PBE+D3(BJ) run on AlAuSeTe in No. 25, at 8 GPa finished: cell volume per atom = 20.6 Å^3/atom
PBEsol run on N₄Ta₃V₃ in No. 99 finished: cell volume per atom = 10.7 Å^3/atom
Tersoff (force field) run on ordered Ge₀.₆Si₀.₄ in No. 166, -1.2% biaxial strain in the (0001) plane finished: cell volume per atom = 21.1 Å^3/atom
PBEsol run on CGe₂Pb in No. 160, -1.6% biaxial strain in the (11-20) plane finished: cell volume per atom = 20.2 Å^3/atom
PET-OMat-S (machine-learned potential) run on PtNiGe2 in Pmc21, -1.6% biaxial strain in the (001) plane finished: cell volume per atom = 15.1 Å^3/atom
PBE run on omeiite (OsAs2) in Pnnm finished: cell volume per atom = 17.4 Å^3/atom; vs experiment: volume 16.66 Å³/atom (298 K, diffraction)
revTPSS run on MoTi in No. 123 finished: cell volume per atom = 16.0 Å^3/atom
MACE-MPA-0 (machine-learned potential) run on Bi₂GeSe₂Te₂ in No. 44 finished: cell volume per atom = 32.3 Å^3/atom
PET-MAD-S 1.6+D3(BJ) (machine-learned potential) run on ordered Hf₀.₇₅Zr₀.₂₅S₁.₅Se₀.₅ in No. 6, +4.5% biaxial strain in the (001) plane finished: cell volume per atom = 24.6 Å^3/atom
r2SCAN run on TiMo7 in C2/m, -2% uniaxial strain along [001] finished: cell volume per atom = 15.6 Å^3/atom
PBEsol run on In₂NiPdSn₄ in No. 164 finished: cell volume per atom = 22.6 Å^3/atom
PBE+D3 run on LaCl3 in Fm-3m finished: cell volume per atom = 22.4 Å^3/atom
MACE-MPA-0 (machine-learned potential) run on Cl₆Cs₂PbSn in No. 123 finished: cell volume per atom = 36.9 Å^3/atom
PBEsol+D3(BJ) run on ordered GaSe₀.₅S₀.₅ in No. 160 finished: cell volume per atom = 22.2 Å^3/atom
PET-OMAD-S (machine-learned potential) run on BiSb3SeTe5 in Imm2, -0.75% biaxial strain in the (001) plane finished: cell volume per atom = 29.9 Å^3/atom
PBEsol run on MoP₄TaW₂ in No. 8, -0.8% biaxial strain in the (001) plane finished: cell volume per atom = 14.4 Å^3/atom